With GGA-PBEsol, we obtain for C14 Laves phase ScTc<sub>2</sub> a volume per atom of 16.4 A^3/atom.
With r2SCAN+D3(BJ), we obtain for Zr2SiAsTe2 (P-4m2) a volume per atom of 23.0 A^3/atom.
Calculations on RhAsS (Pca21) with HSE06 hybrid DFT yield a volume per atom of 16.0 A^3/atom.
Calculations on CdHg<sub>3</sub>S<sub>2</sub>Te<sub>2</sub> (Cm, No. 8) with PET-OMat-S (machine-learned potential) yield a volume per atom of 31.6 A^3/atom.
Calculations on Ba<sub>3</sub>F<sub>14</sub>SrZn<sub>3</sub> (P31m, No. 157) with r2SCAN meta-GGA yield a volume per atom of 14.9 A^3/atom.
With r2SCAN meta-GGA, we obtain for Mn2ZrWO8 (Cmmm) (remark: not the ground state) a volume per atom of 11.5 A^3/atom.
Calculations on RuSi<sub>2</sub>Zr<sub>6</sub> (P-62m, No. 189) with HSE06 hybrid DFT yield a volume per atom of 19.5 A^3/atom.
With GGA-PBEsol, we obtain for Ge6SiC (R3m) a volume per atom of 19.6 A^3/atom.
With GGA-PBEsol, we obtain for MgScZnIn (F-43m) a volume per atom of 19.5 A^3/atom.
Experimentally, GeS (Pnma) has a volume of 20.48 Å³/atom (diffraction). With HSE06+D3(BJ), we obtain for GeS (Cmcm) a volume per atom of 23.1 A^3/atom.
Calculations on Ti3FeCo2 (P4/mmm) with GGA-PBEsol yield a volume per atom of 12.6 A^3/atom.
Calculations on Ag2CuPS4 (Aem2) with GGA-PBEsol yield a volume per atom of 19.3 A^3/atom.